Task: estimate the PBEsol result for LaInSe2 (space group R-3m).
Answer: bulk modulus 38 GPa

Task: estimate the HSE06 result for SrCuO6I (space group P312).
Answer: largest spin moment on one atom 1.096 μB

Task: estimate the DD-RSH-CAM result for Cd_V in MgV2O5 (space group Cmcm) (8.33% Cd) (remark: doubtful).
Answer: calculated widest gap near the Fermi level 2.330 eV

Q: What does LDA give for a (010)-oriented KCN surface (space group Cc) (10.9 Å film)?
A: The calculated smallest direct gap is 5.026 eV.

Task: estimate the r2SCAN result for Mg2Hg8S2Te7Se (space group Pm).
Answer: mean distance from Se to its 4 nearest neighbours 2.650 Å and mean distance from Te to its 4 nearest neighbours 2.818 Å

Task: estimate the r2SCAN+rVV10 result for Sn2SbAsSTe4 (space group C2/m) (remark: doubtful: it includes the strain energy of another functional's geometry).
Answer: energy of mixing from Sn2Sb2STe4 and Sn2As2STe4 in the P-3m1 structure 4.226 meV/atom

Q: What does r2SCAN give for a (100)-oriented Ga5PAs2Sb2 surface (space group I-4m2) (6.2 Å film) (remark: doubtful: the gap is so narrow that the bands may be crossed or inverted)?
A: The calculated smallest direct gap is 0.528 eV.

Task: estimate the r2SCAN result for the (100) surface of IrSiTe (space group P21/c) (5.8 Å film).
Answer: calculated band gap 0.3 eV

Task: estimate the HSEsol result for a sheet of CuSO4.
Answer: electron affinity 5.7 eV

Task: estimate the PBEsol result for the (010) surface of Y2SSe2 (space group Immm) (8.4 Å film).
Answer: electron affinity 4.1 eV

Q: What does r2SCAN give for tetragonal MoO2?
A: The volume is 11 Å³ per atom.
When it is measured, the volume is 11.02 Å³/atom (diffraction).

Q: What does TASK give for the (110) surface of Ta2WMn (space group P4/mmm) (8.8 Å film) (remark: doubtful: a missing or small moment may come from starting with too little spin, or none)?
A: The density of states within about 0.2 eV of the Fermi level is 0.713 states/eV per atom.

Task: estimate the B1WC result for Ca2LaRuO6 (space group R-3).
Answer: calculated widest gap near the Fermi level 2.078 eV, calculated gap between filled and empty levels 2.078 eV and largest spin moment on one atom 2.127 μB

Q: What does PBEsol give for La8P4SeS2 (space group C2/m)?
A: The volume is 28 Å³ per atom.

Task: estimate the PBEsol result for Cs_Ba in BaC2 (space group C2/c) (25% Cs).
Answer: net spin moment of the cell 1 μB and largest spin moment on one atom 0.072 μB

Task: estimate the r2SCAN result for a (001)-oriented RbO3 surface (space group P21/c) (11.2 Å film).
Answer: electron affinity 3.5 eV

Task: estimate the PBEsol0 result for Ti2Sn3S6Se4 (space group P3m1).
Answer: calculated widest gap near the Fermi level 1.410 eV and calculated gap between filled and empty levels 1.410 eV

Q: What does r2SCAN give for As_S in SrCuSF (space group P4/nmm) (1 in 8)?
A: The lattice constant a is 3.947 Å, the lattice constant c is 8.726 Å, the mean distance from the doped site to its 4 nearest neighbours is 2.406 Å and the change in volume per atom is 1.356 %.

Task: estimate the r2SCAN result for Zn2Cr3GaSe8 (space group R-3m) (remark: not the ground state).
Answer: largest spin moment on one atom 3.025 μB

Task: estimate the HSE06 result for the (100) surface of CuZrP2 (space group P4/nmm) (5.3 Å film).
Answer: density of states within about 0.2 eV of the Fermi level 0.351 states/eV per atom

Q: What does PET-OMAD-S (machine-learned potential) give for Ag6SnSb (space group P4/mmm)?
A: The volume is 18 Å³ per atom.

Task: estimate the vdW-DF-C09 result for a (100)-oriented Cu2NiAsS4 surface (space group I-42m) (10.4 Å film) (remark: doubtful: it includes the strain energy of another functional's geometry).
Answer: surface energy 0.8 J/m²

Q: What does B3PW91 give for Tl2LiAgBr2Cl2 (space group Pmm2)?
A: The calculated band gap is 3.4 eV.

Task: estimate the HSE06 result for neutral V_In (site 1 of 7) in In7P6As (space group P1) (28-atom cell).
Answer: calculated widest gap near the Fermi level 0.986 eV and calculated gap between filled and empty levels 0.000 eV

Q: What does r2SCAN+rVV10 give for Co_Ni in MoPtNi4 (space group F-43m) (1 in 16)?
A: The density of states within about 0.4 eV of the Fermi level is 0.929 states/eV per atom.

Task: estimate the N12 result for Sc_Ta in TaW3 (space group P4/mmm) (1 in 8) (remark: doubtful: it includes the strain energy of another functional's geometry).
Answer: substitution energy 1.3 eV

Q: What does HSE06 give for a (110)-oriented CoPdNi2 surface (space group P4/mmm) (7.3 Å film) (remark: doubtful: the run may have ended in a false, metastable or unconverged electronic or spin state)?
A: The magnetic moment is 1.0 μB per atom.

Q: What does HSE06+D3 give for BiAs2SbSe2Te4 (space group Pm)?
A: The volume is 29 Å³ per atom.

Q: What does PBEsol give for a (110)-oriented W2IrPt surface (space group P4/mmm) (5.8 Å film)?
A: The calculated band gap is 0.0 eV.

Q: What does TM give for a (010)-oriented NiSn2 surface (space group Pnma) (8.0 Å film) (remark: doubtful: it includes the strain energy of another functional's geometry)?
A: The surface energy is 1.2 J/m².

Task: estimate the optB88-vdW result for RbTeS2 (space group P1).
Answer: electron effective mass 0.81 electron masses

Q: What does PET-OMAD-S (machine-learned potential) give for neutral V_Pt in Pt2Al3 (space group P-3m1) (45-atom cell, Pt-rich)?
A: The formation energy is 3.2 eV.